Calculated properties

monoclinic In3GaSe3S (space group Cm) / LDA (remark: doubtful: it includes the strain energy of another functional's geometry) / formation energy -0.51 eV/atom
Al2NP (space group R3m), (11-20) surface, 6.9 Å film / PBE+D3(BJ) / electron affinity 4.01 eV
GaP (gallium phosphide) / PET-OMat-S+D3(BJ) (machine-learned potential) / volume 20.2 Å³/atom; vs experimental value: volume 20.24 Å³/atom (diffraction)
tetragonal Pd5InP (space group P4/mmm), Se_P center, 1 in 4 / r2SCAN / density of states within about 0.4 eV of the Fermi level 0.250 states/eV per atom
ilmenite-type lithium niobate (space group R-3), V_Nb^{0} center, 40-atom cell, from the pure elements / PBEsol / formation energy 16.61 eV
MnNiTi2O6 (space group R3), Hf substituting for Ti (site 1 of 2), 1 in 8 / PBEsol (remark: not the ground state; doubtful) / substitution energy -0.80 eV
cubic BN (boron nitride) (space group F-43m), (110) surface, 7.7 Å film / PW91 (remark: doubtful: it includes the strain energy of another functional's geometry) / surface energy 2.80 J/m2
monoclinic SiGe (space group C2/c) / PBEsol / volume 19.3 Å³/atom
hexagonal MoGe (space group P6/mmm) / PBE / density of states within about 0.2 eV of the Fermi level 0.606 states/eV per atom
trigonal AgGaO2 (silver gallium oxide) (space group P3m1), (11-20) surface, 9.6 Å film / PBE (remark: doubtful: the cells may differ in a second way, such as a distortion that only some of them made, so their differences needn't come from the stated change) / mean distance to the nearest neighbour 1.958 Å / distance between the film's outermost nuclei 9.128 Å / shortest distance between two atoms 1.787 Å
HfTiSi2, (010) surface slab, about 10 Å thick (on the ordered crystal's own axes), with Ta for the outermost Hf / LDA (remark: doubtful) / work function 4.51 eV
AlH3 (space group R-3c), (11-20) surface, 4.5 Å film / revPBE+D3(BJ) / ionization energy 6.50 eV
WC-type niobium nitride (11-20) surface (space group P-6m2), 8.8 Å film / PET-OMAD-S (machine-learned potential) / surface energy 2.82 J/m2
double perovskite strontium nickel tungstate (100) surface (space group I4/m), 5.6 Å film / PBE (remark: not the ground state) / net magnetic moment 0.20 μB/atom
orthorhombic TaW (100) surface (space group Cmmm), 6.4 Å film / PBEsol / surface energy 3.89 J/m2
tetragonal Zr2Si (dizirconium silicide) (space group I4/mcm), (101) surface, 10.3 Å film / RPBE / density of states within about 0.2 eV of the Fermi level 0.769 states/eV per atom
hexagonal LiScS2 (11-20) surface (space group P-6m2), 13.0 Å film / PBEsol / electron affinity 3.71 eV
rhombohedral InBP2 (11-20) surface (space group R3m), 3.6 Å film / optB86b-vdW / theoretical smallest direct gap 1.211 eV
cubic Mg3CdO4 (space group P-43m) / RPBE / energy of mixing from CdO and MgO in the F-43m structure 11.22 meV/atom
tetragonal CsMoFeP2 (100) surface (space group I-4m2), 5.9 Å film / PBE / surface energy 0.95 J/m2
TaWMo2Se8 (space group Pmm2), neutral Mo vacancy (site 1 of 2), 24-atom cell / PBE+D3(BJ) / density of states within about 0.4 eV of the Fermi level 0.307 states/eV per atom
cubic Y3TlP4 (space group Pm-3m), V_Y^{0} center, 32-atom cell / revTPSS / density of states within about 0.4 eV of the Fermi level 0.240 states/eV per atom
cubic CrW (space group Pm-3m) / vdW-DF-cx (remark: doubtful: it includes the strain energy of another functional's geometry) / energy of mixing from Cr and W in the Im-3m structure 28.50 meV/atom
Ni2Ga2S4BrCl3, ultrathin sheet / LDA / net magnetic moment 0.00 μB/atom
tetragonal Mg2SnSiN4 (space group I-4) / PBEsol / lattice constant a 4.711 Å / lattice constant c 8.798 Å / density 4.277 g/cm³ / mean distance to the nearest neighbour 1.885 Å / shortest distance between two atoms 1.765 Å
SrH2 (strontium hydride), (111) surface slab, about 10 Å thick, with Cl for the outermost H / HSE06 / theoretical smallest direct gap 4.506 eV
cubic MoSi (001) surface (space group P2_13), 9.7 Å film / PBEsol / mean distance to the nearest neighbour 2.486 Å / distance between the film's outermost nuclei 7.966 Å / shortest distance between two atoms 2.434 Å
cubic potassium hexabromoplatinate (111) surface (space group Fm-3m), 18.3 Å film / HSE06@PBE / ionization energy 7.03 eV
Mo2S3Se, P_S center (site 2 of 3) in a sheet, 16.7% P / LDA (remark: doubtful) / work function 5.90 eV
trigonal PbSiC2 (space group P3m1), Ga_Si center (site 2 of 3), 1 in 9 / r2SCAN / substitution energy 0.85 eV
beta-silicon nitride, V_N^{0} center (site 1 of 2), 28-atom cell / PBE (remark: doubtful) / theoretical widest gap near the Fermi level 2.249 eV / theoretical gap between filled and empty levels 0.000 eV; vs experimental value: undoped Si3N4 (Fd-3m): band gap 5.05 eV
tetragonal ZnIn2 (space group I4/mcm) / PBEsol / volume 21.6 Å³/atom